Calculations on ordered TlCl0.5Br0.5 (space group R-3m, no. 166) with PET-MAD-S 1.6 (machine-learned potential) yield a formation energy of -1.14 eV per atom. Calculations on the (11-20) surface of GeSi4C (space group P3m1) (3.6 Å film) with PBEsol yield a calculated smallest direct gap of 0.752 eV. With PBEsol, we obtain for Zn3CdSe2S2 (space group Pm, no. 6) a mean distance from Zn to its 4 nearest neighbours of 2.401 Å and a mean distance from Cd to its 4 nearest neighbours of 2.532 Å. Calculations on β-silicon carbide (110) (13.9 Å film, hydrogen-capped) with HSE06@PBE yield a calculated smallest direct gap of 2.685 eV. As measured, bulk SiC (3C, F-43m) has a smallest direct gap of 5.8 eV (X5v-X1c critical point transition, assigned with band calculation, reflectivity). Calculations on AlBAs2 (11-20) (space group R3m, no. 160) (5.5 Å film) with PBE0@PBE yield an electron affinity of 3.41 eV. Calculations on Bi substituting for Sn in Si4Ge3Sn (space group P3m1) (1 in 4) with LDA (remark: doubtful: it includes the strain energy of another functional's geometry) yield a substitution energy of 0.91 eV. Calculations on ordered Sc0.8Al0.2N (100) (space group C2/m, no. 12) (9.0 Å film) with optB88-vdW yield a calculated band gap of 0.00 eV. With optB88-vdW, we obtain for W5Mo (space group Cmmm, no. 65) a density of states within about 0.2 eV of the Fermi level of 0.516 states/eV per atom. Calculations on the (111) surface of Cu3Ni (space group Pm-3m) (6.1 Å film) with WC (remark: doubtful) yield a density of states within about 0.2 eV of the Fermi level of 0.479 states/eV per atom. With revPBE, we obtain for Ti2SiGeN4O2 (space group P1, no. 1) (remark: doubtful: it includes the strain energy of another functional's geometry) a formation energy of -1.24 eV per atom. With LDA, we obtain for wurtzite aluminum arsenide (10-10) (space group P6_3mc, no. 186) (3.5 Å film) an ionization potential of 5.83 eV. Experiment gives AlAs (F-43m) an ionisation energy of 6 eV. With LDA, we obtain for double perovskite Ba2LiOsO6 a lattice constant a of 7.979 Å. In the lab, it shows a = 8.105 Å (diffraction). Calculations on InN (indium nitride) with PBEsol yield a formation energy of -0.04 eV per atom. In experiments on it, the formation enthalpy is -4.8 kcal/mol, or -0.104 eV/atom (298 K). With r2SCAN, we obtain for V_{H} (q = 0) in ThCu2H2 (space group P6/mmm, no. 191) (30-atom cell, from the pure elements) a formation energy of 0.42 eV. Calculations on Ti2ZnSi (110) (space group Pmmm, no. 47) (9.0 Å film) with PBE yield a mean distance to the nearest neighbour of 2.651 Å, a distance between the film's outermost nuclei of 7.420 Å and a shortest distance between two atoms of 2.499 Å. With PBEsol, we obtain for TiWAl (001) (space group Fmm2, no. 42) (7.0 Å film) a work function of 4.54 eV.